Simulation summary

Cu2O(SO4) (space group Fddd) by r2SCANh => maximum magnetic moment on an individual atom 0.71 μB, net magnetization 0.00 T, FM stabilisation energy against the most favourable competing order -7 meV per magnetic atom [experiment: Cu2O(SO4) (monoclinic dolerophanite, C2/m): ordered moment = 0.86 μB (for Cu, 1.5 K, neutron powder diffraction); CuS0.5O2.5 (alloy, C2/m): saturation moment per atom = 0.0575 μB (along b, 1.5 K, neutron diffraction)]
CoSnO3 (space group R-3) by a Pourbaix diagram (r2SCAN+U, with tabulated energies of ions and oxides) => maximum fraction of atoms other than O and H dissolved or released as gas at pH 0 between 1.23 and 1.8 V 50 %, V(O-containing solid products)/V(parent) at maximum ΔG_pbx over 1.23 to 1.8 V, pH 0 0.6, maximum aqueous decomposition free energy ΔG_pbx between 1.23 and 1.8 V at pH 0 0.26 eV/atom
MgMnN2 (space group Fd-3m) by r²SCAN => mean atomic volume 9 Å^3/atom
Ru2FeSn (space group Fm-3m) by r2SCAN+rVV10 => mean atomic volume 15 Å^3/atom [experiment: volume = 14.91 Å³/atom (diffraction)]
AsF (space group P21/m) by r2SCAN+rVV10 => net magnetic moment μ 0.0 μ_B/atom
Li2MgAl (space group F-43m) by GGA-PBE => mean atomic volume 18 Å^3/atom
TiNbCSe (space group P63mc), nonmagnetic calculation by GGA-PBE => formation energy -0.9 eV/atom
LiCo2As2 (space group I4/mmm) by r²SCAN => maximum magnetic moment on an individual atom 0.66 μB, net magnetization 0.00 T, modulus of the electron spin polarization P(EF) 0.0 %, FM stabilisation energy against the most favourable competing order -7 meV per magnetic atom